formula & space group & case & theory & remark & result & observed \\
\hline
tetragonal barium molybdate & - & - & optB88-vdW & - & C$_{33}$ 86.9 GPa; C$_{44}$ 28.8 GPa; C$_{66}$ 35.1 GPa & - \\
orthoferrite SmFeO$_{3}$ & - & - & GGA-PBEsol & - & mean atomic volume 11.4 Å³/atom & volume = 11.64 Å³/atom (296 K, diffraction) \\
CrF2 & P21/c & - & DFT-LDA & - & a 3.518 Å; b-axis lattice constant 4.489 Å; cell parameter along the c axis 5.361 Å; unit-cell angle β 120.97 ° & a = 3.513, b = 4.713, c = 5.565 Å (293 K, powder XRD, on the paper's own axes) \\
dimorphite (As4S3) & Pnma & - & vdW-DF-cx & - & a 8.946 Å; b-axis lattice constant 7.825 Å; cell parameter along the c axis 10.121 Å & a = 11.21, b = 9.9, c = 6.58 Å (diffraction, on the paper's own axes) \\
NaMgF3 & Pnma & - & PBE0 & - & mean atomic volume 11.3 Å³/atom & volume = 11.18 Å³/atom (150 K, diffraction) \\
trirutile magnesium tantalate & - & - & revPBE+D3 & - & formation energy per atom -2.79 eV/atom & - \\
YAB (YAB) & R32 & - & r2SCANh & - & calculated smallest direct gap 7.16 eV & optical gap = 7.29 eV (vacuum-ultraviolet transmission cutoff) \\
Y-124 (Y-124) & - & - & r2SCANh, Reuss's bound, as under hydrostatic pressure & - & K$_{0}$ 111 GPa & bulk modulus = 106 GPa (Birch equation fit to low-pressure data, with B'=39, neutron diffraction under pressure) \\
alpha-germanium monosulfide & - & geometry optimized at the r²SCAN+rVV10 level & B3LYP & - & calculated band gap E$_{g}$ 2.24 eV & band gap = 1.8 eV (300 K) \\
AlSb & F-43m & - & vdW-DF2 & - & longitudinal sound speed 4.48 km s⁻¹; v$_{T}$ 2.67 km s⁻¹; characteristic Debye temperature Θ 275 K & longitudinal speed of sound = 4.91 km/s, transverse speed of sound = 2.84 km/s, Debye temperature = 292 K (referred to 0 K) \\
beta-tungsten oxide (W$_{10}$O$_{29}$) & - & - & BLYP & - & formation energy per atom -2.35 eV/atom & formation enthalpy = -16200 kJ/mol for W20O58 (monoclinic) \\
cobalt(II,III) oxide (Co$_{3}$O$_{4}$) & Fd$\bar{3}$m & - & HSE06 hybrid DFT & without LO-TO splitting & ω$_{max}$(Γ) 740 cm-1 & highest zone-centre phonon = 688 cm⁻¹ (cubic spinel, powder, Raman spectroscopy) \\
InSb$_{2}$S$_{4}$Cl & C2/m & geometry optimized at the r²SCAN+rVV10 level & LC-ωPBE & - & calculated band gap E$_{g}$ 6.54 eV & band gap = 1.8 eV (UV-vis diffuse reflectance) \\
Ti$_{2}$GeC MAX phase & P6$_{3}$/mmc & - & optB88-vdW & - & longitudinal sound speed 7.29 km s⁻¹; v$_{T}$ 4.34 km s⁻¹; characteristic Debye temperature Θ 602 K & Debye temperature = 728 K (211 MAX phase, from elastic constants) \\
hcp Mg & P63/mmc & - & SCAN & - & shear modulus (isotropic average) 21.9 GPa; E (polycrystalline average) 55.5 GPa; isotropic transverse contraction ratio 0.265; C$_{11}$ 72.9 GPa; C$_{12}$ 29.0 GPa; C$_{13}$ 22.0 GPa & shear modulus = 17 GPa (approximate engineering value), Young's modulus = 44.8 GPa (hcp), Poisson's ratio = 0.29 (polycrystal, 295 K), C11 = 59.4 GPa (single crystal, 298 K), C12 = 25.94 GPa (hcp), C13 = 21.68 GPa (hcp, 80 K) \\
tetragonal sodium thiophosphate & - & - & B3LYP & - & formation energy per atom -1.03 eV/atom & - \\